Calculated properties

When ordered Hf0.75Ti0.25O2 (C222, No. 21) (biaxial ε∥ = -1%, (001) plane) is calculated with DFT (PBE), the V/N is 13.4 Å3/atom. When ScAl2N3 (Cmc2_1, No. 36) is calculated with DFT (PBE) (remark: without LO-TO splitting), the maximum zone-center phonon frequency (no LO-TO splitting) is 705 1/cm. When NaCu3O2 (R-3m) is calculated with r2SCAN+D4, the conduction-band effective mass is 2.17 mₑ. When ScMnBC (P4mm) is calculated with rVV10 (remark: doubtful: it includes the strain energy of another functional's geometry), the ΔEf is -0.18 eV atom⁻¹. When In4AlAsSb4 (R-3m, No. 166) is calculated with PET-OMAD-S (machine-learned potential), the minimum optical phonon frequency ω_min at the Γ point (imaginary modes negative) is 40.75 1/cm. We ran GW (G0W0@PBEsol) on ordered Mg0.5Zn0.5O (Pmc2_1, No. 26) and found that its calculated direct gap Eg,dir is 3.827 eV. Experimentally, Mg0.5Zn0.5O (alloy, P63mc) has a band gap of 4.5 eV (film). We ran DFT (PBEsol) on SrCaHf2O6 (P4/mmm, No. 123) and found that its calculated VBM–CBM gap is 3.66 eV. We ran MACE-MPA-0 (machine-learned potential) on In2BAlSbAs3 (Cm) and found that its minimum optical phonon frequency ω_min at the Γ point (imaginary modes negative) is 42.46 1/cm.